First-principles data

FeBa2TeO6 (space group P4/mmm, tetragonal) (P4/mmm order with 33% unlike pairs) was studied in DFT (PBEsol), where its mass density equals 6.749 g/cm3 and its mean distance to the closest neighbouring atom equals 2.178 Å. In the lab, unstrained In0.75Ga0.25As (alloy, F-43m) shows a band gap of 0.57 eV (12 K, band-to-band photoluminescence peak). Within DFT (PBEsol), ordered In0.75Ga0.25As (space group R3m, rhombohedral) (on the lattice of In3GaP4) (remark: doubtful: the gap is so narrow that the bands may be crossed or inverted) is found to have a calculated min. direct gap of 0.081 eV. Ta2HfO6 (space group P-3m1, trigonal) (on the lattice of HfZr2O6) was studied in optB86b-vdW, where its calculated energy band gap equals 0.00 eV. When Cu3N (Pm-3m) is measured, the volume is 13.87 Å³/atom (diffraction). Within AM05, Cu3N (space group Pm-3m) is found to have a mean atomic volume of 13.6 Å³/atom. Experimentally, PdFe3 (Pm-3m) at ambient pressure has a volume of 13.91 Å³/atom (diffraction). Within PET-OMat-S (machine-learned potential), L12 PdFe3 (at 3 GPa) is found to have a mean atomic volume of 12.6 Å³/atom. Within DFT-LDA, Mo2W (space group P-3m1, trigonal) (remark: without LO-TO splitting) is found to have a highest optical phonon frequency at Γ of 243 1/cm. LiAgF2 (space group R-3m) was studied in PBE+D3(BJ) (remark: doubtful: it includes the strain energy of another functional's geometry), where its total energy with respect to the I-42d structure equals -50.74 meV atom⁻¹. GaAlNAs (space group R3m, rhombohedral) was studied in DFT (PBE), where its electronic density of states near the Fermi level (within about 0.2 eV) equals 0.284 states/eV per atom and its ⟨vF⟩ equals 6.661 10⁵ m/s. Within SevenNet-0 (machine-learned potential), HfGeO4 (space group Cmmm, orthorhombic) (on the lattice of TiGeO4) (remark: without LO-TO splitting) is found to have a highest optical phonon frequency at Γ of 880 1/cm. RuCo2NiSi8 (space group C2/m) (+1% biaxial strain in the (010) plane) was studied in SevenNet-0 (machine-learned potential), where its mean atomic volume equals 13.6 Å³/atom. Within MACE-MPA-0 (machine-learned potential), In2AuSb2 (space group Aea2, orthorhombic) is found to have a shear modulus (VRH average) of 9.95 GPa and a Hill-averaged Young's modulus of 27.88 GPa. When AlYO3 (perovskite, Pnma) is measured, the formation enthalpy is -1813.4 kJ/mol (298 K). Within DFT (PBEsol), AlYO3 (space group R-3c, rhombohedral) is found to have a ΔEf of -3.45 eV atom⁻¹. In the lab, TaNO (C2/m) shows a = 12.931, b = 3.874, c = 6.698 Å (powder X-ray diffraction, on the paper's own axes). Within DFT (PBEsol), γ-TaNO (+2% biaxial strain in the (001) plane) is found to have a cell parameter a of 13.29 Å, a b of 3.928 Å, a unit cell dimension c of 6.632 Å, a mass density of 8.522 g/cm3, a mean distance to the closest neighbouring atom of 1.955 Å and a shortest Ta nearest-neighbour distance of 1.907 Å. ordered AlAs0.5Sb0.5 (space group R3m, rhombohedral) (+1% uniaxial strain along [11-20]) was studied in DFT (PBE) (remark: without LO-TO splitting), where its highest optical phonon frequency at Γ equals 345 1/cm. Within PET-OMat-S (machine-learned potential), AlGa4NP4 (space group R3m, rhombohedral) is found to have a ΔEf of -0.39 eV atom⁻¹. In the lab, unstrained AlScO3 (Pnma) shows a volume of 9.30 Å³/atom (diffraction). AlScO3 (space group R3c, rhombohedral) (+3% biaxial strain in the (0001) plane) was studied in SevenNet-0 (machine-learned potential), where its mean atomic volume equals 10.4 Å³/atom.